First-principles data

Calculations on MoRuBe (Pnma) with r²SCAN+rVV10, from the optical spectrum yield a plasma energy of the free electrons of 2.60 eV.

With r²SCAN, from the optical spectrum, we obtain for Zr3SiC (Cmcm) a plasma energy of the free electrons of 3.79 eV.

Calculations on hexagonal Sc₅MgIn₃ (P6₃/mcm, no. 193) with r²SCAN, from the optical spectrum yield a plasma energy of the free electrons of 1.77 eV.

With r²SCAN, from the optical spectrum, we obtain for orthorhombic TmFe₅B₂ (Immm, no. 71) a plasma energy of the free electrons of 4.23 eV.

With r²SCAN, from the optical spectrum, we obtain for tetragonal Ni₅Zn₂Sb (I4/mmm, no. 139) a plasma energy of the free electrons of 4.59 eV.

With r²SCAN, from the optical spectrum, we obtain for tetragonal Pt₁₂Si₅ (I4/m, no. 87) a plasma energy of the free electrons of 3.26 eV.

Calculations on orthorhombic IrGa₂ (Fddd, no. 70) with r²SCAN+rVV10, from the optical spectrum yield a plasma energy of the free electrons of 4.91 eV.

With r²SCAN, from the optical spectrum, we obtain for hexagonal KNi₂In₉ (P6/mmm, no. 191) a plasma energy of the free electrons of 3.95 eV.

With r²SCAN, from the optical spectrum, we obtain for V6FeGe (Pm-3) a plasma energy of the free electrons of 2.61 eV.

Calculations on Zr6C5 (C2/m) with r²SCAN, from the optical spectrum yield a plasma energy of the free electrons of 3.53 eV.

With r²SCAN, from the optical spectrum, we obtain for A15 Nb₃Ga (Pm3̄n, no. 223) (wavelength: 520, thickness: 10) a plasma energy of the free electrons of 4.57 eV.

Calculations on tetragonal CrPd₂Cu (P4/mmm, no. 123) with r²SCAN, from the optical spectrum yield a plasma energy of the free electrons of 4.98 eV.

Calculations on tetragonal Sr₂Zn₅Si₃ (P4mm, no. 99) with r²SCAN, from the optical spectrum yield a plasma energy of the free electrons of 4.08 eV.

With r²SCAN, from the optical spectrum, we obtain for D03 Fe₃Ge a plasma energy of the free electrons of 6.18 eV.

With r²SCAN, from the optical spectrum, we obtain for 3R-niobium diselenide a plasma energy of the free electrons of 2.84 eV. As measured, NbSe2 (P63/mmc) has a plasma energy of 2.71 eV (in the basal plane, from the integrated optical conductivity, on a single crystal).

With r²SCAN, from the optical spectrum, we obtain for monoclinic MgZr₄N₅ (C2/m, no. 12) a plasma energy of the free electrons of 5.56 eV.

With r²SCAN, from the optical spectrum, we obtain for LiSc3O4 (Pm-3m) a plasma energy of the free electrons of 5.62 eV.

With r²SCAN, from the optical spectrum, we obtain for rhombohedral molybdenum diboride a plasma energy of the free electrons of 6.28 eV.

With r²SCAN, from the optical spectrum, we obtain for tetragonal Ni₆Zn₂C (P4/mmm, no. 123) a plasma energy of the free electrons of 2.41 eV.

Calculations on Hf3ZrBN3 (Pm-3m) with r²SCAN, from the optical spectrum yield a plasma energy of the free electrons of 5.67 eV.

Calculations on tetragonal TaMnPd₆ (P4/mmm, no. 123) with r²SCAN, from the optical spectrum yield a plasma energy of the free electrons of 2.86 eV.

Calculations on AcHf2N3 (Immm) with r²SCAN, from the optical spectrum yield a plasma energy of the free electrons of 3.14 eV.

Calculations on MnRhGe (Ima2) with r²SCAN, from the optical spectrum yield a plasma energy of the free electrons of 2.59 eV.

With r²SCAN+rVV10, from the optical spectrum, we obtain for rhombohedral Ba₄Sn₉Bi₃ (R3m, no. 160) a plasma energy of the free electrons of 3.04 eV.

Calculations on cubic Nb₆RhAu (Pm3̄, no. 200) with r²SCAN, from the optical spectrum yield a plasma energy of the free electrons of 2.96 eV.

Calculations on rhombohedral Bi₃GeSe₆ (R3, no. 146) with r²SCAN, from the optical spectrum yield a plasma energy of the free electrons of 1.56 eV.

With r²SCAN, from the optical spectrum, we obtain for La2Cu2Sn (Cmmm) a plasma energy of the free electrons of 3.63 eV.

Calculations on hexagonal Hf₂TiN (P6₃/mmc, no. 194) with r²SCAN, from the optical spectrum yield a plasma energy of the free electrons of 3.49 eV.

Calculations on HgCd2 (I4/mmm) with r²SCAN, from the optical spectrum yield a plasma energy of the free electrons of 8.01 eV.

Calculations on Ba2Ni2Zn (R-3m) with r²SCAN+rVV10, from the optical spectrum yield a plasma energy of the free electrons of 3.24 eV.

Calculations on tetragonal CsNb₄O₆ (P4/mmm, no. 123) with r²SCAN, from the optical spectrum yield a plasma energy of the free electrons of 3.30 eV.

With r²SCAN, from the optical spectrum, we obtain for tetragonal scandium nickel borocarbide (I4/mmm, no. 139) a plasma energy of the free electrons of 4.56 eV.